First-principles data

Task: estimate the DFT-PBE result for GeTiO₃ [P4mm].
Answer: calculated bandgap 1.79 eV

Task: estimate the DFT-PBE result for Sn₃Sr₂BaO₉ [P4/mmm].
Answer: volume 14.0 A^3/atom

Task: estimate the DFT-PBE result for TbFe6Ge6 [Cmcm].
Answer: volume 14.2 A^3/atom
As measured, it has a volume of 14.19 Å³/atom (diffraction).

Q: What does MACE-MPA-0 (machine-learned potential) give for AuNb [P4/mmm]?
A: The heat of formation is 0.04 eV/atom.

Q: What does HSE06@PBE give for AlSr₃As₃ [Cmce] (-3% uniaxial strain along [100])?
A: The calculated bandgap is 1.65 eV.

Q: What does DFT-PBEsol give for CaMgFeH6 [F-43m]?
A: The heat of formation is -0.48 eV/atom.

Q: What does GFN1-xTB (tight binding) give for PbGeSi₁₄ [P-4m2] (remark: without LO-TO splitting)?
A: The top zone-centre optical mode is 437 cm^-1.

Q: What does DFT-PBE give for WSi₃O₈ [C2/m]?
A: The softest optical mode frequency at q = 0 (negative if unstable) is 169.2 cm^-1.

Task: estimate the WC result for TaNiSi2 [P4/mmm].
Answer: DOS within ~0.2 eV of E_F 0.621 states/eV per atom

Task: estimate the HSE03 result for GaCu₂ScO₄ [P-3m1] (on the lattice of ScCu2InO4).
Answer: calculated minimum direct band gap 2.847 eV

Q: What does AM05 give for Ru₂MoTi [P4/mmm]?
A: The heat of formation is -0.26 eV/atom.

Task: estimate the DFT-PBE result for MoP₂ [C2/m] (+3% biaxial strain in the (001) plane).
Answer: DOS within ~0.2 eV of E_F 0.333 states/eV per atom, ΔE vs. the undeformed cell 25.59 meV/atom and half-trace of the in-plane stress tensor (compression negative) 8.694 GPa

Task: estimate the DFT-PBE result for MoNb [Cmmm].
Answer: DOS within ~0.2 eV of E_F 0.640 states/eV per atom and average band velocity magnitude at E_F 7.491 10⁵ m/s

Task: estimate the EAM (force field) result for NiFe [P4mm] (started as P4mm).
Answer: volume 10.6 A^3/atom
As measured, NiFe (P4/mmm) has a volume of 11.49 Å³/atom (diffraction).

Q: What does DFT-PBEsol give for Pd2NiGe2Si [P-4m2] (-1.2% biaxial strain in the (001) plane)?
A: The DOS within ~0.2 eV of E_F is 0.293 states/eV per atom, the ΔE vs. the undeformed cell is 3.340 meV/atom and the half-trace of the in-plane stress tensor (compression negative) is -3.023 GPa.

Q: What does DFT-PBE give for Ni₄BaSb₆ [C2/c]?
A: The maximum atom-resolved spin moment is 0.000 μ_B.

Task: estimate the TPSS result for A15-type V₃Ge (+2% uniaxial strain along [111]).
Answer: calculated bandgap 0.00 eV
When unstrained V3Ge (Pm-3n) is measured, the band gap is 0 eV (a metal, no gap).

Task: estimate the PBEsol+D3 result for α-cristobalite-like CO₂.
Answer: electron effective mass m* 1.21 mₑ

Q: What does DFT-PBEsol give for SnSi2O6 [C222]?
A: The electron effective mass m* is 0.62 mₑ.

Q: What does DFT (LDA) give for ZnMg₂O₃ [P-3m1] (+1% biaxial strain in the (0001) plane)?
A: The ε_⊥ (normal to the (0001) plane) is -0.566 %.

Q: What does DFT-PBEsol give for spinel Y2CdSe4 [Fd-3m]?
A: The volume is 28.0 A^3/atom.

Q: What does DFT-PBEsol give for InGa2Al3As6 [Cm]?
A: The unit cell dimension a is 21.13 Å, the lattice constant b is 4.069 Å, the c-axis lattice parameter is 7.036 Å, the crystal density is 4.568 g/cm3, the mean nearest-neighbour distance is 2.469 Å and the cell angle beta (conventional cell) is 109.4 deg.

Task: estimate the DFT-PBEsol result for LuYLa₂O₆ [Pm].
Answer: volume 14.5 A^3/atom

Task: estimate the DFT-PBEsol result for wurtzite CdO (+2% biaxial strain in the (11-20) plane).
Answer: ΔE vs. the undeformed cell 3.044 meV/atom and half-trace of the in-plane stress tensor (compression negative) 1.683 GPa

Task: estimate the DFT-PBEsol result for Ni₆Ir₂GeSi₃ [Pm] (remark: doubtful: the average over energy may be far from the value at the Fermi level itself, and can even change the other way).
Answer: DOS within ~0.4 eV of E_F 0.437 states/eV per atom

Q: What does WC give for MnHgTe₂ [Cm]?
A: The calculated bandgap is 0.34 eV.

Q: What does mBJ give for alpha-quartz SiO₂ [P3₁21] (+1.5% biaxial strain in the (0001) plane)?
A: The calculated bandgap is 8.36 eV.
Measurements on unstrained SiO2 (quartz, P3121) find a band gap of 9.0 eV (approximate).

Task: estimate the DFT-PBE result for CsCl-type HgMn [Pm-3m] (+1.5% biaxial strain in the (111) plane).
Answer: unit cell dimension a 3.334 Å, crystal density 11.45 g/cm3, mean nearest-neighbour distance 2.844 Å, minimum first-shell coordination distance d_min of Mn 2.844 Å, longest Mn–neighbour distance in the first coordination sphere 2.902 Å and ε_⊥ (normal to the (111) plane) -0.746 %
As measured, unstrained HgMn (CsCl type, Pm-3m) has a = 3.316 Å.

Task: estimate the MACE-MPA-0 (machine-learned potential) result for TaScO₄ [P-4m2] (remark: without LO-TO splitting).
Answer: top zone-centre optical mode 647 cm^-1

Task: estimate the DFT (LDA) result for LiCaN [Pnma] (-2% biaxial strain in the (001) plane).
Answer: calculated bandgap 1.57 eV

Q: What does DFT-PBEsol give for Sn₂PbBaO₆ [P4/mmm]?
A: The calculated bandgap is 1.16 eV.

Task: estimate the DFT-PBEsol result for TaTiC₂ [P4/mmm].
Answer: volume 10.5 A^3/atom